As measured, bulk GeO2 (rutile, P42/mnm) has a band gap of 4.68 eV (10 K, optical absorption). According to HSE, a (001) slab of germanium(IV) oxide [C2/m] (thickness t = 10.6 Å) has a calculated smallest direct gap of 4.678 eV. At the HSE level, a (100) slab of CuIn₂PSe₂ [I4̄m2] (thickness t = 10.3 Å) shows a calculated smallest direct gap of 0.549 eV. At the GW (G₀W₀@r2SCAN) level, the (11-20) surface of YScCSe [R3m] (5.4 Å film) shows a calculated smallest direct gap of 1.629 eV. At the HSE level, the (100) surface of Cu2InAlTe4 [I-4] (15.2 Å film) shows a calculated smallest direct gap of 1.772 eV. At the WC level, a (100) slab of CaAl₂Se₄ [I422] (thickness t = 7.4 Å) shows a calculated smallest direct gap of 2.920 eV. At the HISS level, Sn₂GeS₂Se₄ [C2/m] shows a calculated smallest direct gap of 1.354 eV. According to HSE12s, a 2D sheet of RhTeBr [P2₁/m] (4 ML) has a calculated smallest direct gap of 1.594 eV. According to HISS, a (110) slab of Pb₃Sn₂S₄Se [I4mm] (thickness t = 11.7 Å) has a calculated smallest direct gap of 1.274 eV. At the HSE level, LaAsP [P2₁/c] shows a calculated smallest direct gap of 1.306 eV. At the HSE level, a (101) slab of scheelite-type LiBiF₄ (thickness t = 9.6 Å) shows a calculated smallest direct gap of 6.369 eV. According to HSE06@PBE, a sheet of BiSb3Se4Te2 [Cm] (2 layers) has a calculated smallest direct gap of 1.079 eV. At the HISS level, the (100) surface of LiBaBi [P4/nmm] (7.5 Å film) shows a calculated smallest direct gap of 1.334 eV. At the HSE level, CsYSnCl6 [P312] shows a calculated smallest direct gap of 4.868 eV. According to HSE, a (100) film of CaAl2Te4 (about 12 Å thick (on the ordered crystal's own axes)) has a calculated smallest direct gap of 2.367 eV. According to r²SCAN, a (112̄0) slab of Ga₅N₂P₂Sb [R3m] (thickness t = 5.5 Å) has a calculated smallest direct gap of 0.355 eV. According to HSE, a (100) slab of strontium hydride fluoride [P4/nmm] (thickness t = 14.3 Å) has a calculated smallest direct gap of 4.148 eV.